First-principles data

With PBE, we obtain for manganese gallium selenide in I-4 a maximum on-site magnetic moment of 4.13 Bohr magnetons, a spontaneous magnetization of 0.00 T and an energy of the lowest non-ferromagnetic order relative to the ferromagnetic state of -9 meV per magnetic atom. As measured, MnGa2Se4 (I-4) has an ordered moment of 4.8 μB (for Mn, neutron powder diffraction at 4.2 and 3 K).
With r2SCAN, we obtain for Cu7O8 in R-3m (remark: the magnetic order is undecided) a maximum on-site magnetic moment of 0.71 Bohr magnetons, a spontaneous magnetization of 0.10 T and a spin polarization ratio at the Fermi energy (absolute value) of 35 %.
Calculations on FeB2O4 in C2221 with r2SCAN+U yield a maximum on-site magnetic moment of 3.37 Bohr magnetons, a spontaneous magnetization of 0.00 T and an energy of the lowest non-ferromagnetic order relative to the ferromagnetic state of -17 meV per magnetic atom.
With r2SCAN+rVV10, we obtain for Rb5Fe2O3Br5 in R-3m a maximum on-site magnetic moment of 3.36 Bohr magnetons, a spontaneous magnetization of 0.00 T and an energy of the lowest non-ferromagnetic order relative to the ferromagnetic state of -555 meV per magnetic atom.
With r2SCAN, we obtain for Mn2Ni4AlGe in R-3m a maximum on-site magnetic moment of 3.65 Bohr magnetons, a spontaneous magnetization of 1.10 T, a spin polarization ratio at the Fermi energy (absolute value) of 38 % and an energy of the lowest non-ferromagnetic order relative to the ferromagnetic state of 45 meV per magnetic atom.
With r2SCAN+U, we obtain for MnCrF7 in Imma a maximum on-site magnetic moment of 2.40 Bohr magnetons, a spontaneous magnetization of 0.00 T and an energy of the lowest non-ferromagnetic order relative to the ferromagnetic state of -3 meV per magnetic atom.
Calculations on NaCrTe2 in P-3m1 with r2SCAN yield a maximum on-site magnetic moment of 3.22 Bohr magnetons, a spontaneous magnetization of 0.00 T and an energy of the lowest non-ferromagnetic order relative to the ferromagnetic state of -1 meV per magnetic atom. As measured, NaCrTe2 (P-3m1) has a saturation moment per atom of 0.65 μB (single crystal, in a saturating field, 2 K, SQUID magnetometry).
Calculations on elpasolite Rb2KCrF6 with r2SCAN yield a maximum on-site magnetic moment of 2.39 Bohr magnetons, a spontaneous magnetization of 0.20 T and an energy of the lowest non-ferromagnetic order relative to the ferromagnetic state of 0.0 meV per magnetic atom.
Calculations on SrUTi2O6 in Pmn2_1 with r2SCAN yield a maximum on-site magnetic moment of 2.29 Bohr magnetons, a spontaneous magnetization of 0.20 T and a spin polarization ratio at the Fermi energy (absolute value) of 65 %.
Calculations on Co3O2(BO3) in P2/m with r2SCAN+U yield a maximum on-site magnetic moment of 2.58 Bohr magnetons, a spontaneous magnetization of 0.00 T and an energy of the lowest non-ferromagnetic order relative to the ferromagnetic state of -20 meV per magnetic atom. In the lab, Co3O2(BO3) (Pbam) shows an ordered moment of 3.8 μB (for Co, the largest of four cobalt sites, at a low temperature, by neutron diffraction).
With r2SCAN, we obtain for Li7Sn in Im-3m a maximum on-site magnetic moment of 0.07 Bohr magnetons, a spontaneous magnetization of 0.07 T, a spin polarization ratio at the Fermi energy (absolute value) of 13 % and an energy of the lowest non-ferromagnetic order relative to the ferromagnetic state of 1 meV per magnetic atom.
Calculations on Ba5PdSn4 in P-1 with r2SCAN yield a maximum on-site magnetic moment of 0.02 Bohr magnetons, a spontaneous magnetization of 0.01 T and a spin polarization ratio at the Fermi energy (absolute value) of 1 %.
Calculations on Na4RhO4 in I4/m with r2SCAN yield a maximum on-site magnetic moment of 1.33 Bohr magnetons, a spontaneous magnetization of 0.00 T and an energy of the lowest non-ferromagnetic order relative to the ferromagnetic state of -8.9 meV per magnetic atom.
With r2SCAN+U, we obtain for MnCrF6 in P2/m a maximum on-site magnetic moment of 3.33 Bohr magnetons, a spontaneous magnetization of 0.76 T and an energy of the lowest non-ferromagnetic order relative to the ferromagnetic state of 3 meV per magnetic atom.
Calculations on KCuNiF6 in P4/nmm with r2SCAN (remark: the magnetic order is undecided) yield a maximum on-site magnetic moment of 1.38 Bohr magnetons, a spontaneous magnetization of 0.00 T and a spin polarization ratio at the Fermi energy (absolute value) of 0.0 %.
Calculations on Ti2Co4SnSi in R-3m with PBE yield a maximum on-site magnetic moment of 1.03 Bohr magnetons, a spontaneous magnetization of 0.45 T, a spin polarization ratio at the Fermi energy (absolute value) of 88 % and an energy of the lowest non-ferromagnetic order relative to the ferromagnetic state of 27 meV per magnetic atom.